At the DFT (PBE) level, KSbSe2 (space group P-1) shows a heat of formation of -0.71 eV atom⁻¹.

At the DFT (PBEsol) level, calcite-type FeBO3 shows a V/N of 8.8 Å3/atom. Experimentally, it has a volume of 8.95 Å³/atom (diffraction).